rhombohedral Sb$_2$Se$_3$, 2D sheet, 1 layer by optB88-vdW -> ionization energy 5.65 eV; vs lab value: Sb2Se3 (orthorhombic, Pbnm setting, Pnma): ionisation energy = 5.13 eV ((100) face, XPS valence band edge and secondary electron cut-off)